α-Si3N4 (P31c)
functional: DFT (r2SCAN)
K_0: 240 GPa
experiment: bulk modulus = 228.5 GPa (powder, 295 K, X-ray diffraction under static compression to 48 GPa)

rhombohedral Mn3In2Te3O18 (R32)
functional: DFT (r2SCAN)
K_0: 135 GPa

orthorhombic Zr3Nb2MnGe3 (Pmmn)
functional: DFT (r2SCAN)
K_0: 137 GPa

As2SeS2 (C2/m)
functional: r2SCAN+rVV10
K_0: 24 GPa

NiCu2Au13 (I4/mmm)
functional: DFT (r2SCAN)
K_0: 156 GPa

triclinic Bi3RhNb11WO36 (P1)
functional: DFT (r2SCAN)
K_0: 78 GPa

chalcopyrite ZnGeP2 (I-42d)
functional: DFT (r2SCAN)
K_0: 84 GPa
experiment: bulk modulus = 79 GPa (energy-dispersive x-ray diffraction in a diamond anvil cell)

orthorhombic Ru7RhGe12 (P2_12_12)
functional: DFT (r2SCAN)
K_0: 181 GPa

monoclinic K3Gd3O5NH (Cm)
functional: DFT (r2SCAN)
K_0: 81 GPa

trigonal Ti13Mo6N21 (P-31m)
functional: DFT (r2SCAN)
K_0: 275 GPa

CsNa2VS4 (I-42m)
functional: DFT (r2SCAN)
K_0: 24 GPa

tetragonal Y2Sc2SnSiO (P4/nmm)
functional: DFT (r2SCAN)
K_0: 68 GPa

orthorhombic ZrTiNi2 (Amm2)
functional: DFT (r2SCAN)
K_0: 152 GPa

rhombohedral TlSmS2 (R-3m)
functional: r2SCAN+rVV10
K_0: 51 GPa

rhombohedral CdZn2O3 (R3m)
functional: r2SCAN+rVV10
K_0: 138 GPa

YAlSi2 (P-3m1)
functional: DFT (r2SCAN)
K_0: 85 GPa